rhombohedral In₁₄Ga₁₃As₂P₂₇ (#146) by r2SCANh → theoretical bandgap energy 1.20 eV
triclinic Rb₂B₁₀O₁₄(OH)₄·H₂O (#2) by an optimally tuned hybrid with spin-orbit coupling → theoretical bandgap energy 10.42 eV
Cs2Ti2O5 (C2/m) by hybrid DFT (HSE06) → theoretical bandgap energy 5.17 eV
orthorhombic BiAuO₃ (#62) by HSE06+D3 → theoretical bandgap energy 2.02 eV
triclinic Bi₁₂MoSb₁₁Te₃₆ (#1) by r2SCAN+rVV10 → theoretical bandgap energy 0.42 eV
orthorhombic KMg₂BiTe (#62), start: r²SCAN by GW (G₀W₀@r2SCAN) → theoretical bandgap energy 1.97 eV
AgMg3Pd(PO4)3 (Imma) by r2SCAN+rVV10 → theoretical bandgap energy 1.32 eV
monoclinic Sr₆Zr₃O₁₀S₂ (#14) by DD-r2SCANH with spin-orbit coupling → theoretical bandgap energy 4.78 eV
tetragonal Be₂SiO₄ (#122) by hybrid DFT (HSE06) → theoretical bandgap energy 8.03 eV; vs experiment: Be2SiO4 (R-3): band gap = 8.5 eV (single crystal, 300 K, estimate from VUV reflection and luminescence excitation spectra)
monoclinic Na₃Zn₂SbO₆ (#12) by hybrid DFT (HSE06) → theoretical bandgap energy 3.99 eV
Y4O4TeF2 (R-3m) by G0W0 with spin-orbit coupling → theoretical bandgap energy 2.14 eV
triclinic KNaBiS₂ (#2) by DD-r2SCANH with spin-orbit coupling → theoretical bandgap energy 2.17 eV